Computed values

formula & space group & system & theory & remark & result & experiment \\
\hline
NaLi5Te2F2 & I4/mmm & - & hybrid DFT (HSE06) & - & mh* (harmonic average over directions) 0.354 mₑ; Voigt–Reuss–Hill shear modulus 28.58 GPa; Young's modulus E in the Hill approximation 69.52 GPa; highest Γ-point phonon frequency of the simulation cell 440.5 cm^-1; energy of mixing ΔE_mix (reference states: Na3TeF and Li3TeF, both in space group Pm-3m) 25.81 meV/atom; isotropic Poisson ratio (VRH) 0.216 & - \\
MgHf2Ir3 & P4/mmm & (110) slab, 4.4 Å film & DFT (r2SCAN) & - & average nearest-neighbor distance 2.653 Å; height difference between the highest and lowest nuclei in the film 2.361 Å; closest atom–atom distance 2.601 Å & - \\
LaRuFeSi2 & I-4m2 & Zr_La, 1 in 5 & rSCAN & - & electronic DOS in a window of about ±0.4 eV centered on the Fermi energy 0.629 states/eV per atom & - \\
Sc5Co4Pd & P4/mmm & - & DFT (LDA) & - & electronic DOS in a window of about ±0.2 eV centered on the Fermi energy 0.636 states/eV per atom & - \\
TlSbTeO6 & P312 & (11-20) surface, 10.6 Å film & DFT (PBEsol) & - & γ_surf 0.8 J/m^2 & - \\
Ga2AlP2As & Fmmm & - & DFT (PBEsol) & - & atomic volume 17 Å³ per atom & - \\
Zn3S2Te & Imm2 & (100) slab, 9.9 Å film & MS1 & - & ionization potential (IP) 5.8 eV & - \\
Ti4Mo2Si5 & C2/c & Ga substituting for Si (next to 4 Mo, 2 Si and 4 Ti), 1 in 20 & r²SCAN+SOC & - & electronic DOS in a window of about ±0.4 eV centered on the Fermi energy 0.458 states/eV per atom & - \\
CdSnAs2 (cadmium tin diarsenide) & P-4m2 & - & MS-PBEl & - & atomic volume 29 Å³ per atom & - \\
In2TeSe & Cm & nanosheet, 2 layers & HSE06+D3 & doubtful & electron affinity χ 3.8 eV & - \\
ZrTa2NbN4 & P-6m2 & - & SevenNet-l3i5 (machine-learned potential) & - & lowest zone-centre optic mode frequency (negative when imaginary) 81.30 cm^-1 & - \\
SrAuAs & P-6m2 & Zn substituting for Au (site 2 of 2), 1 in 12 & hybrid DFT (HSE06) & - & electronic DOS in a window of about ±0.4 eV centered on the Fermi energy 0.172 states/eV per atom & - \\
CoNi2Cu & I4/mmm & (100) surface, 3.5 Å film & DFT (PBEsol) & - & net spin moment 0.8 μB per atom & - \\
Bi2WO6 (bismuth tungsten oxide) & P42/mnm & neutral Vac_Bi, 36-atom cell & hybrid DFT (HSE06) & - & calculated largest gap near EF 0.832 eV; calculated HOMO-LUMO energy gap ΔEHL 0.000 eV & - \\
MnS2 (manganese disulphide) & P63mc & - & r²SCAN+rVV10 & - & atomic volume 18 Å³ per atom & MnS2 (Pa-3): volume = 18.76 Å³/atom (diffraction) \\
CaLaPd4Ge2 & P-6m2 & (11-20) surface, 10.9 Å film & vdW-DF3-opt1 & - & work function Φ 3.9 eV & - \\